Simulation summary

hexagonal zinc(II) sulfide, (0001) in-plane biaxial strain of -0.5%; PBEsol+D3(BJ); computed lowest direct band-gap energy E_dir 2.278 eV [observed: unstrained ZnS (P63mc): band gap = 3.87 eV]
rhombohedral BiSbS3 (R3m), +3% strain applied along the [1-100] axis; vdW-DF-cx; computed lowest direct band-gap energy E_dir 0.148 eV
K2SnTe3 (Cmce); GLLB-SC; computed lowest direct band-gap energy E_dir 1.946 eV
trigonal GaAlN2 (P3m1); PBEsol; computed lowest direct band-gap energy E_dir 2.839 eV
tetragonal NaLaHf2O6 (P4/mmm), at 3 GPa; PBE; computed lowest direct band-gap energy E_dir 3.742 eV
Sc3GaN4 (P4/mmm); LDA (remark: doubtful: the gap is so narrow that the bands may be crossed or inverted); computed lowest direct band-gap energy E_dir 0.047 eV
trigonal CdHgTe2 (P3m1), at 1 GPa; HSE06; computed lowest direct band-gap energy E_dir 0.441 eV
CsPbCl3 (R3m), +1% biaxial strain in the (0001) plane; RPBE; computed lowest direct band-gap energy E_dir 1.887 eV